DFT-PBEsol gives AlY3N4 (space group Cmmm) a shear modulus (Hill average) of 103.8 GPa, a Young's modulus (Hill average) of 259.4 GPa, a Poisson's ratio (Hill average) of 0.249, a longitudinal speed of sound in a polycrystal of 7.463 km/s and a transverse speed of sound in a polycrystal of 4.313 km/s.
DFT (r2SCAN) gives Hg3SSeTe (space group P3m1) a shear modulus (Hill average) of 12.58 GPa, a Young's modulus (Hill average) of 34.68 GPa, an elastic constant C11 of 69.15 GPa, an elastic constant C12 of 38.26 GPa, an elastic constant C13 of 33.97 GPa and an elastic constant C33 of 76.71 GPa.
DFT (LDA) gives HgCdTe2 (space group P3m1) a shear modulus (Hill average) of 14.26 GPa, a Young's modulus (Hill average) of 38.72 GPa, an elastic constant C11 of 65.49 GPa, an elastic constant C12 of 38.47 GPa, an elastic constant C13 of 30.66 GPa and an elastic constant C33 of 77.22 GPa.
MACE-MPA-0 (machine-learned potential) gives AlBa2SbO6 (space group P4/mmm) a shear modulus (Hill average) of 88.64 GPa, a Young's modulus (Hill average) of 217.6 GPa, an elastic constant C11 of 246.8 GPa, an elastic constant C12 of 88.91 GPa, an elastic constant C13 of 92.65 GPa and an elastic constant C33 of 171.4 GPa.
GFN1-xTB (tight binding) gives In4P3N (space group P-43m) a shear modulus (Hill average) of 24.71 GPa, a Young's modulus (Hill average) of 66.05 GPa, an elastic constant C11 of 91.64 GPa, an elastic constant C12 of 55.25 GPa, an elastic constant C44 of 30.33 GPa and a Poisson's ratio (Hill average) of 0.337.
MACE-MPA-0 (machine-learned potential) gives SnAgAu4La2 (space group R-3m) a shear modulus (Hill average) of 10.88 GPa, a Young's modulus (Hill average) of 31.02 GPa, an elastic constant C11 of 85.01 GPa, an elastic constant C12 of 61.72 GPa, an elastic constant C13 of 59.54 GPa and an elastic constant C33 of 90.86 GPa.
MACE-MPA-0 (machine-learned potential) predicts that Al2CuTi3 (space group P2/m) has a shear modulus (Hill average) of 55.70 GPa and a Young's modulus (Hill average) of 144.3 GPa.
MACE-MPA-0+D3(BJ) (machine-learned potential) gives arsenic tritelluride (space group C2/m) a shear modulus (Hill average) of 15.56 GPa, a Young's modulus (Hill average) of 38.97 GPa and a Poisson's ratio (Hill average) of 0.252.
As measured, CsF (Fm-3m) has a shear modulus of 9.61 GPa (NaCl structure, polycrystal, 298 K, Voigt-Reuss-Hill average of single-crystal constants, from single-crystal elastic constants), a Young's modulus of 25.41 GPa (NaCl structure, polycrystal, 298 K, Voigt-Reuss-Hill average of single-crystal constants, from single-crystal elastic constants), a C11 of 44.06 GPa (NaCl structure), a C12 of 13.8 GPa (NaCl structure, single crystal, 298 K, adiabatic, ultrasonic) and a C44 of 7.03 GPa (NaCl structure). DFT-PBEsol gives rock salt cesium fluoride a shear modulus (Hill average) of 10.95 GPa, a Young's modulus (Hill average) of 28.81 GPa, an elastic constant C11 of 50.46 GPa, an elastic constant C12 of 13.89 GPa and an elastic constant C44 of 7.66 GPa.
DFT (LDA) predicts that SiGe (space group Imm2) has a shear modulus (Hill average) of 61.60 GPa and a Young's modulus (Hill average) of 149.0 GPa.
In experiments on CdS (P63mc), the shear modulus is 15 GPa, the Young's modulus is 42 GPa (hexagonal, 293 K, polycrystal average from single-crystal data), the C11 is 90.7 GPa, the C12 is 54 GPa (greenockite, single crystal, 298 K) and the C13 is 46.38 GPa (quoted from Bolef et al.). DFT (LDA) predicts that wurtzite CdS (space group P63mc) has a shear modulus (Hill average) of 17.98 GPa, a Young's modulus (Hill average) of 49.33 GPa, an elastic constant C11 of 88.93 GPa, an elastic constant C12 of 54.46 GPa and an elastic constant C13 of 47.39 GPa.
MACE-MPA-0 (machine-learned potential) predicts that Al5Ru (space group Amm2) has a shear modulus (Hill average) of 34.33 GPa and a Young's modulus (Hill average) of 93.49 GPa.
GFN1-xTB (tight binding) predicts that Ti6HfN7 (space group I4/mmm) has a shear modulus (Hill average) of 110.2 GPa, a Young's modulus (Hill average) of 284.6 GPa, an elastic constant C11 of 390.6 GPa, an elastic constant C12 of 155.5 GPa, an elastic constant C13 of 144.8 GPa and an elastic constant C33 of 373.5 GPa.
PET-OMat-S (machine-learned potential) predicts that MnCdO2 (space group C2/m) (remark: doubtful) has a shear modulus (Hill average) of 48.21 GPa, a Young's modulus (Hill average) of 128.8 GPa, a Poisson's ratio (Hill average) of 0.336, a longitudinal speed of sound in a polycrystal of 5.444 km/s, a transverse speed of sound in a polycrystal of 2.705 km/s and an elastic Debye temperature of 388.8 K.
PET-OMat-S (machine-learned potential) predicts that GaZnTi4C2 (space group P-6m2) has a shear modulus (Hill average) of 81.43 GPa, a Young's modulus (Hill average) of 199.7 GPa, an elastic constant C11 of 264.2 GPa, an elastic constant C12 of 72.01 GPa, an elastic constant C13 of 54.53 GPa and an elastic constant C33 of 212.3 GPa.
DFT-PBE predicts that sodium yttrium sulfide (space group R-3m) has a shear modulus (Hill average) of 29.50 GPa, a Young's modulus (Hill average) of 72.85 GPa, an elastic constant C11 of 105.1 GPa, an elastic constant C12 of 27.70 GPa and an elastic constant C13 of 22.57 GPa.
SevenNet-0 (machine-learned potential) gives ScBi2AlO6 (space group R3) a shear modulus (Hill average) of 50.49 GPa, a Young's modulus (Hill average) of 130.1 GPa, an elastic constant C11 of 206.5 GPa, an elastic constant C12 of 98.59 GPa, an elastic constant C13 of 46.10 GPa and an elastic constant C33 of 153.2 GPa.
PET-OMat-S+D3(BJ) (machine-learned potential) predicts that InYN2 (space group I4_1/amd) has a shear modulus (Hill average) of 96.91 GPa, a Young's modulus (Hill average) of 242.8 GPa, an elastic constant C11 of 270.3 GPa, an elastic constant C12 of 80.65 GPa, an elastic constant C13 of 118.5 GPa and an elastic constant C33 of 309.6 GPa.
SevenNet-l3i5 (machine-learned potential) gives SnGe3Se4 (space group Cm) a shear modulus (Hill average) of 15.46 GPa and a Young's modulus (Hill average) of 40.36 GPa.
PET-OMat-S (machine-learned potential) predicts that Pd3CoGeSi3 (space group Pm) has a shear modulus (Hill average) of 56.98 GPa, a Young's modulus (Hill average) of 151.3 GPa, a Poisson's ratio (Hill average) of 0.328, a longitudinal speed of sound in a polycrystal of 5.402 km/s, a transverse speed of sound in a polycrystal of 2.736 km/s and an elastic Debye temperature of 373.6 K.
PET-OMat-S (machine-learned potential) gives Au5Pt3 (space group P4mm) a shear modulus (Hill average) of 24.94 GPa, a Young's modulus (Hill average) of 71.33 GPa, an elastic constant C11 of 220.6 GPa, an elastic constant C12 of 133.2 GPa, an elastic constant C13 of 159.2 GPa and an elastic constant C33 of 189.5 GPa.
SevenNet-l3i5+D3(BJ) (machine-learned potential) gives antimony sulfide (space group R-3m) a shear modulus (Hill average) of 21.56 GPa, a Young's modulus (Hill average) of 56.57 GPa, an elastic constant C11 of 89.73 GPa, an elastic constant C12 of 39.76 GPa, an elastic constant C13 of 38.16 GPa and an elastic constant C33 of 55.02 GPa.
PBEsol+U gives MgZnO2 (space group Pmn21) a shear modulus (Hill average) of 46.25 GPa and a Young's modulus (Hill average) of 124.5 GPa.
MACE-MPA-0 (machine-learned potential) gives CuAgTi2 (space group P4mm) a shear modulus (Hill average) of 38.67 GPa, a Young's modulus (Hill average) of 103.7 GPa, an elastic constant C11 of 159.4 GPa, an elastic constant C12 of 104.0 GPa, an elastic constant C13 of 102.8 GPa and an elastic constant C33 of 101.7 GPa.
PET-MAD-S 1.6 (machine-learned potential) predicts that Al2Ga2Sr (space group Imm2) has a shear modulus (Hill average) of 27.08 GPa and a Young's modulus (Hill average) of 69.35 GPa.
MACE-MPA-0 (machine-learned potential) predicts that germanium monosulfide (space group R3m) has a shear modulus (Hill average) of 20.29 GPa, a Young's modulus (Hill average) of 53.01 GPa, an elastic constant C11 of 90.14 GPa, an elastic constant C12 of 32.66 GPa, an elastic constant C13 of 37.61 GPa and an elastic constant C33 of 43.57 GPa.
SevenNet-l3i5 (machine-learned potential) predicts that MgHg3ZnTe5 (space group Cm) has a shear modulus (Hill average) of 13.29 GPa, a Young's modulus (Hill average) of 35.48 GPa, a Poisson's ratio (Hill average) of 0.334, a longitudinal speed of sound in a polycrystal of 2.907 km/s, a transverse speed of sound in a polycrystal of 1.450 km/s and an elastic Debye temperature of 148.2 K.
MACE-MPA-0 (machine-learned potential) predicts that Mo3Hf2N5 (space group I4/mmm) has a shear modulus (Hill average) of 94.09 GPa, a Young's modulus (Hill average) of 255.0 GPa, an elastic constant C11 of 443.5 GPa, an elastic constant C12 of 295.5 GPa, an elastic constant C13 of 173.9 GPa and an elastic constant C33 of 471.3 GPa.
MACE-MPA-0 (machine-learned potential) predicts that Na2Cs2Sb2O5 (space group Cm) has a shear modulus (Hill average) of 5.87 GPa, a Young's modulus (Hill average) of 15.52 GPa, a Poisson's ratio (Hill average) of 0.323, a longitudinal speed of sound in a polycrystal of 2.453 km/s, a transverse speed of sound in a polycrystal of 1.254 km/s and an elastic Debye temperature of 141.7 K.
PET-OMAD-S+D3(BJ) (machine-learned potential) predicts that Bi2SSeTe (space group R3m) has a shear modulus (Hill average) of 23.68 GPa, a Young's modulus (Hill average) of 60.88 GPa, an elastic constant C11 of 84.05 GPa, an elastic constant C12 of 30.01 GPa, an elastic constant C13 of 35.75 GPa and an elastic constant C33 of 58.78 GPa.
In experiments on Mg2SnO4 (Fd-3m), the longitudinal speed of sound is 6.83 km/s (spinel, polycrystal). DFT-PBE predicts that normal spinel magnesium orthostannate has a shear modulus (Hill average) of 66.92 GPa, a Young's modulus (Hill average) of 173.2 GPa, an energy relative to the Imma structure of 26.71 meV/atom, a Poisson's ratio (Hill average) of 0.294 and a longitudinal speed of sound in a polycrystal of 6.974 km/s.
Experiment gives HfO2 (P21/c) a shear modulus of 109.2 GPa (powder, sonic resonance at room temperature) and a Debye temperature of 484 K (polycrystal, from elastic constants, from sonic-resonance elastic moduli). Experiment gives HfO2 (phase not stated) a Young's modulus of 220 GPa and a Poisson's ratio of 0.25 (bulk value). SevenNet-0 (machine-learned potential) gives ferroelectric orthorhombic hafnia a shear modulus (Hill average) of 101.2 GPa, a Young's modulus (Hill average) of 259.9 GPa, a Poisson's ratio (Hill average) of 0.284, a longitudinal speed of sound in a polycrystal of 5.689 km/s, a transverse speed of sound in a polycrystal of 3.124 km/s and an elastic Debye temperature of 462.9 K.